[LDA] As2Se3 (space group C2/m), sheet, 2 layers: calculated smallest valence-to-conduction band gap at the same k-point = 0.746 eV; vs lab value: bulk As2Se3 (phase not stated): smallest direct gap = 2.0 eV (single crystal, 300 K, optical absorption)
[HSE06@PBE] hexagonal ZnSe, (10-10) facet, 6.9 Å thick film: calculated smallest valence-to-conduction band gap at the same k-point = 2.900 eV; vs lab value: bulk ZnSe (wurtzite, P63mc): band gap = 2.79 eV (300 K, direct)
[GLLB-SC] 2H-WSSe (space group P6_3mc): calculated smallest valence-to-conduction band gap at the same k-point = 2.045 eV; vs lab value: WSSe (alloy, P63/mmc): optical gap = 1.77 eV (1 layer, micro-photoluminescence peak)
[HSE06@PBE] SnSi2 (space group Imm2), (010) facet, 6.1 Å layer with hydrogen surface passivation: calculated smallest valence-to-conduction band gap at the same k-point = 1.711 eV
[PBEsol] orthorhombic ZnGeN2 (space group Pna21), (100) surface, 8.1 Å film: calculated smallest valence-to-conduction band gap at the same k-point = 1.172 eV; vs lab value: bulk ZnGeN2 (Pna21): band gap = 3.2 eV (powder, diffuse reflectance at room temperature)
[PBEsol] TiO2, (001) film, about 14 Å thick: calculated smallest valence-to-conduction band gap at the same k-point = 2.787 eV
[HSEsol] Ga3SbAs2 (space group P3m1), (11-20) surface, 6.3 Å film: calculated smallest valence-to-conduction band gap at the same k-point = 1.021 eV
[HSE06@PBE] Ga3AlAs4 (space group P3m1), (11-20) facet, 6.0 Å thick film: calculated smallest valence-to-conduction band gap at the same k-point = 1.569 eV; vs lab value: Ga0.75Al0.25As (alloy, F-43m): band gap = 1.81 eV (film, 300 K, direct, reflectivity)
[vdW-DF-C09] Bi2Te3 (space group R-3m): calculated smallest valence-to-conduction band gap at the same k-point = 0.266 eV; vs lab value: smallest direct gap = 0.18 eV
[HSE06@PBE] zinc-blende ZnS (space group F-43m), (110) surface, 3.8 Å film: calculated smallest valence-to-conduction band gap at the same k-point = 4.000 eV; vs lab value: bulk ZnS (sphalerite, F-43m): band gap = 3.6 eV
[HSE06] AgCuS (space group Cmcm): calculated smallest valence-to-conduction band gap at the same k-point = 1.099 eV; vs lab value: AgCuS (room-temperature orthorhombic (beta), Cmc21): band gap = 1.25 eV (powder, 300 K, diffuse reflectance)
[PBE] Sc5AlN6 (space group C2/m), (100) facet, 6.6 Å thick film: calculated smallest valence-to-conduction band gap at the same k-point = 0.432 eV
[HSE06@PBE] 2H-WS2 (space group P63/mmc), sheet, 5 layers: calculated smallest valence-to-conduction band gap at the same k-point = 2.275 eV; vs lab value: bulk WS2 (P63/mmc): smallest direct gap = 1.98 eV (300 K, A exciton transition energy, exciton binding not added)
[PBE0@PBE] Al4GeO8 (space group C2/m), (001) facet, 22.7 Å thick film: calculated smallest valence-to-conduction band gap at the same k-point = 4.681 eV
[HSE06@PBE] Pb4SSe2Te (space group Cm), freestanding sheet, 2-layer: calculated smallest valence-to-conduction band gap at the same k-point = 1.296 eV
[HSE06@PBE] Ga2TeSe (space group R3m), sheet, 2 layers: calculated smallest valence-to-conduction band gap at the same k-point = 1.632 eV; vs lab value: GaTe0.5Se0.5 (alloy, monoclinic, C2/m): band gap = 1.8 eV (nanostructure, photoluminescence)
[PBE0@PBE] t-ZrO2, (100) facet, 7.2 Å thick film: calculated smallest valence-to-conduction band gap at the same k-point = 6.120 eV; vs lab value: ZrO2 (tetragonal, P42/nmc): smallest direct gap = 5.87 eV (film, nanostructure, 5 nm layers in Al2O3 nanolaminate, Al2O3 absorption subtracted, optical transmission and reflection)
[LDA] InAl2As2Sb (space group Imm2), (100) facet, 4.2 Å thick film: calculated smallest valence-to-conduction band gap at the same k-point = 1.466 eV
[vdW-DF-cx] Cs2KRbS6 (space group Cm), (010) surface, 7.6 Å film: calculated smallest valence-to-conduction band gap at the same k-point = 1.762 eV
[HSE06@PBE] In2GaP2As (space group Imm2): calculated smallest valence-to-conduction band gap at the same k-point = 1.447 eV
[HSE06@PBE] orthorhombic MoO3: calculated smallest valence-to-conduction band gap at the same k-point = 4.263 eV; vs lab value: MoO3 (orthorhombic alpha-MoO3, Pnma): smallest direct gap = 3.2 eV (nanostructure, diffuse reflectance spectroscopy)
[PBEsol+D3(BJ)] InGaSSe (space group R3m), freestanding sheet, 3-layer: calculated smallest valence-to-conduction band gap at the same k-point = 0.950 eV
[HSE06@PBE] Ge2STe (space group Cm), (010) facet, 4.0 Å thick film: calculated smallest valence-to-conduction band gap at the same k-point = 1.588 eV
[HSE06] Zr2TiSnN4Cl4 (space group Fmm2), freestanding sheet, 3-layer: calculated smallest valence-to-conduction band gap at the same k-point = 2.400 eV